Simulation summary

HSE06+D3 predicts that CeOs₄P₁₂ (Im3̄, No. 204) has a local spin moment on Ce of 0.87 μB. B3LYP predicts that CeIn₃ (Pm3̄m, No. 221) has a local spin moment on Ce of 1.02 μB. In experiments on CeIn3 (Pm-3m), the ordered moment is 0.48 μB (for Ce, neutron diffraction). PBE gives CeMoO₄Cl (Pc, No. 7) a local spin moment on Ce of 0.81 μB and a local spin moment on Mo of 0.07 μB. PBE+U predicts that filled skutterudite CeFe4P12 (Im-3) has a local spin moment on Ce of 0.00 μB. B3LYP predicts that CeCo₃B₂ (P6/mmm, No. 191) has a local spin moment on Ce of 0.96 μB and a local spin moment on Co of 1.17 μB. revTPSS gives cerium sesquioxide (Ce₂O₃) (P3̄m1, No. 164) a local spin moment on Ce of 0.80 μB. r2SCAN+D3 predicts that Tl₂CeP₂S₇ (P2₁/c, No. 14) (remark: D3 may have made this false) has a local spin moment on Ce of 0.99 μB. r2SCAN-L predicts that cerium tetraboride (CeB₄) (P4/mbm, No. 127) has a local spin moment on Ce of 0.00 μB.